Simulation summary

DFT-HSE06 gives B2 RuV (external pressure of 8 GPa) an average DOS within approximately ±0.2 eV of the Fermi level of 1.147 states/eV per atom and a Fermi-surface average of v_F of 4.100 10⁵ m/s.
SevenNet-0 (machine-learned potential) predicts that YCaSeS [No. 160] has a mean atomic volume of 23.6 Å3/atom.
HISS predicts that COS [No. 160] has a calculated E_g^dir of 6.929 eV.
DFT-PBEsol gives AlCo2Zr [No. 123] (ordering with P4/mmm symmetry, 67% of pairs unlike) a total magnetic moment per atom of 0.18 μB/atom. Measurements on AlCo2Zr (L2_1, Fm-3m) find a saturation moment per atom of 0.152 μB.
DFT (LDA) gives ZrGeO4 [No. 88] (remark: doubtful) a directional harmonic mean hole mass ⟨1/m_h*⟩⁻¹ of 1.464 mₑ.
SevenNet-0 (machine-learned potential) predicts that AgYSe2 [No. 113] has an E_f of -1.24 eV/atom.
PBEsol+DMFT gives In5CuCo4 [No. 123] a calculated bandgap energy of 0.00 eV.
DFT-PBEsol predicts that LaPdAl5 [P4/mmm] has a stiffness matrix element C33 of 182.5 GPa, a stiffness matrix element C44 of 51.03 GPa, a Poisson's ratio ν_H in the Hill approximation of 0.230, a polycrystalline longitudinal elastic wave velocity v_l of 5.867 km/s, a speed of sound (shear waves, polycrystal) of 3.472 km/s and a Debye temperature from elastic constants of 427.4 K.
DFT-HSE06 predicts that chalcopyrite AlAgSe2 has a mean atomic volume of 24.7 Å3/atom. As measured, it has a volume of 23.83 Å³/atom (diffraction).
DFT-r2SCAN predicts that CuCo4 [No. 166] has a total magnetic moment per atom of 1.44 μB/atom.
DFT-r2SCAN predicts that Cd3NiTi8 [No. 123] has an average DOS within approximately ±0.4 eV of the Fermi level of 0.745 states/eV per atom.
HSEsol+SOC predicts that Sr2Ga2Bi [Cmmm] (+2% biaxial strain in the (001) plane) has a calculated bandgap energy of 0.00 eV.
mBEEF gives ZrCoSi [Pnma] an average DOS within approximately ±0.4 eV of the Fermi level of 0.662 states/eV per atom.
DFT-PBEsol gives NbTaAsP [No. 8] an E_f of -0.87 eV/atom.
SevenNet-l3i5 (machine-learned potential) gives Cr3V3Sb2 [No. 155] a lowest zone-center optical phonon frequency (negative if imaginary) of 119.5 cm-1.
r²SCAN+SOC gives SnHf2 [No. 139] (biaxially strained by -1.5% in the (001) plane) (remark: doubtful: the average over energy may be far from the value at the Fermi level itself, and can even change the other way) an average DOS within approximately ±0.2 eV of the Fermi level of 0.517 states/eV per atom.
B1WC predicts that TiSiO4 [P21] has a calculated E_g^dir of 5.253 eV.
DFT-PBEsol gives Rh4La3Ge4 [No. 71] (biaxially strained by -1.5% in the (001) plane) a mean atomic volume of 19.6 Å3/atom.
DFT-PBEsol gives Cu7Co [No. 10] (constrained to the AgCu7 lattice) a total magnetic moment per atom of 0.17 μB/atom.
DFT-HSE06 predicts that SnLi8GeO8 [No. 38] has a calculated bandgap energy of 5.05 eV.
DFT-HSE06 gives Pt4Na2SeS5 [No. 8] (remark: doubtful: two programs disagree under PBEsol) a directional harmonic mean hole mass ⟨1/m_h*⟩⁻¹ of 0.921 mₑ.
HSE06+D3 gives RuO4 [C2/c] a mean atomic volume of 16.4 Å3/atom.
vdW-DF2 gives ordered AlAs0.8Sb0.2 [No. 82] (uniaxial [001] strain of +2.25%, laterally clamped) a directional harmonic mean hole mass ⟨1/m_h*⟩⁻¹ of 0.149 mₑ, an energy relative to the unstrained structure of 3.346 meV/atom and a uniaxial tensile stress (negative in compression) of 1.892 GPa.
DFT (LDA) gives Sb4S3 [No. 166] (remark: doubtful: it relaxed to a cell whose proportions differ from the given one's by over 8%) a mean atomic volume of 24.8 Å3/atom.
DD-RSH-CAM predicts that ZrCa2O4 [No. 139] has a calculated bandgap energy of 5.95 eV.
PET-MAD-S 1.6 (machine-learned potential) predicts that CuRu2Ti3 [No. 123] has a stiffness matrix element C44 of 67.39 GPa, a Poisson's ratio ν_H in the Hill approximation of 0.290, a polycrystalline longitudinal elastic wave velocity v_l of 5.419 km/s, a speed of sound (shear waves, polycrystal) of 2.949 km/s and a Debye temperature from elastic constants of 401.5 K.
DFT-PBEsol gives CrPS2 [No. 12] (remark: doubtful: it relaxed to a cell whose proportions differ from the given one's by over 8%) an average DOS within approximately ±0.4 eV of the Fermi level of 0.601 states/eV per atom, a G_H of 26.96 GPa, a Young's modulus E in the Hill approximation of 71.79 GPa, a highest Gamma-point phonon wavenumber of the calculated cell of 353.2 cm-1, a largest on-site spin moment of 2.449 Bohr magnetons and a Poisson's ratio ν_H in the Hill approximation of 0.331.
DFT-PBEsol predicts that ordered Zr0.375Ti0.625Si [No. 6] has an E_f of -0.89 eV/atom.
PBEsol+SOC gives BaNiTe2O8 [R-3] a largest on-site spin moment of 1.524 Bohr magnetons and a maximum on-site orbital magnetic moment (absolute value) of 0.142 Bohr magnetons.
DFT-HSE06 gives Y2NOCl [No. 156] a calculated E_g^dir of 4.133 eV.
DFT-PBEsol predicts that IrMg2O4 [No. 10] (remark: doubtful) has an E_f of -1.67 eV/atom.
PET-MAD-S 1.6 (machine-learned potential) predicts that WSrBa2S6 [No. 12] (remark: without LO-TO splitting) has an ω_max(Γ) of 436 cm-1.